Calculated properties

compound & space group & case & functional & mean atomic volume [Å³/atom] & lab value \\
\hline
ordered W0.5Mo0.5RuCo2 & Amm2, No. 38 & +3% biaxial strain in the (001) plane & PBEsol & 13 & - \\
AuCuIn2Sn4 & P-3m1, No. 164 & - & PBEsol & 24 & - \\
TiSnS4 & P-3m1 & +2.4% biaxial strain in the (0001) plane & PBE+D3(BJ) & 21 & - \\
LiPb2ReO6 & Fm-3m, No. 225 & - & r²SCAN & 12 & - \\
PbZnO2 & P4/nmm, No. 129 & +1% biaxial strain in the (001) plane & PBEsol & 18 & - \\
Mg7FeRh3Cu3 & P63/mmc & - & PBE & 17 & - \\
ordered Al0.5In0.5GaO3 & R3, No. 146 & - & PBEsol & 10 & - \\
ordered Ga0.875Al0.125As & Cm, No. 8 & - & PET-OMAD-S (machine-learned potential) & 23 & - \\
wurtzite aluminum antimonide & - & - & LDA & 28 & AlSb (F-43m): volume = 28.86 Å³/atom (diffraction) \\
Cd2AsBr & R3m & - & r2SCAN+D3(BJ) & 31 & - \\
InNbC2 & P6_3mc, No. 186 & - & PET-MAD-S 1.6+D3(BJ) (machine-learned potential) & 15 & - \\
K2Co4Zn2O7 & P42/mnm & - & PBE+U & 14 & - \\
NaCl-type gallium(III) nitride & - & - & r²SCAN & 9 & GaN (P63mc): volume = 11.52 Å³/atom (diffraction) \\
hcp cobalt & P6_3/mmc, No. 194 & at 6 GPa & PBEsol & 10 & Co (P63/mmc) at ambient pressure: volume = 11.07 Å³/atom (diffraction) \\
ordered Ba0.5Sr0.5Zr0.5Ti0.5O3 & F-43m, No. 216 & - & PBEsol & 13 & - \\
caesium telluride & P6_3/mmc, No. 194 & - & PET-OMat-S (machine-learned potential) & 51 & - \\